DFT results

- W2C in Pbcn: r2SCAN meta-GGA mean atomic volume 12.5 Å^3/atom
- Sc2InGaAl2N6 in P1: DFT (PBEsol) ρ 5.566 g/cc, average nearest-neighbor distance 2.080 Å, lattice parameter a 5.319 Å, length of lattice vector b 6.859 Å, c 6.867 Å
- B2 TiCo in Pm-3m: MACE-MPA-0 (machine-learned potential) (remark: without LO-TO splitting) maximum zone-center phonon frequency (no LO-TO splitting) 158 cm⁻¹
- NiPt2Fe3 in P4/mmm, with the lattice vectors of Fe3Co2Ni: WC net spin moment 1.48 μ_B/atom
- Sn2Ge2SSe3 in Pm, +2.4% biaxial strain in the (001) plane, other dimensions held: rev-vdW-DF2 electron effective mass 0.28 m0
- Al4ZnAg2Pd in Amm2, (010) in-plane biaxial strain of -0.8%: WC mean atomic volume 15.6 Å^3/atom
- lithium tantalate in Cmcm: DFT (PBEsol) formation energy from the elements -2.59 eV atom⁻¹ [experiment: LiTaO3 (rhombohedral, R3c): formation enthalpy -1416 kJ/mol (powder, 298 K, oxide melt solution calorimetry with thermochemical cycle)]
- zinc metastannate in R32: SevenNet-l3i5 (machine-learned potential) lowest optical-branch frequency at the BZ center (negative for an imaginary mode) 80.31 cm⁻¹
- NbTaCs2O6 in Fm-3m: DFT (PBE) (remark: doubtful) direction-averaged hole mass m_h (harmonic mean) 0.570 m0
- ordered MoSe1.5Te0.5, 2D slab: PBE0@PBE theoretical band gap 2.44 eV
- In3Cu4ScO8 in C2/m, (001) in-plane biaxial strain of +0.8%: MACE-MPA-0 (machine-learned potential) energy relative to the unstrained structure 1.116 meV/atom, ⟨σ_∥⟩ (tension positive) 1.586 GPa
- Nb2TaC3 in Immm, -1.5% axial strain in the [001] direction: PET-OMat-S (machine-learned potential) energy relative to the unstrained structure 3.036 meV/atom, uniaxial stress σ (positive in tension) -5.754 GPa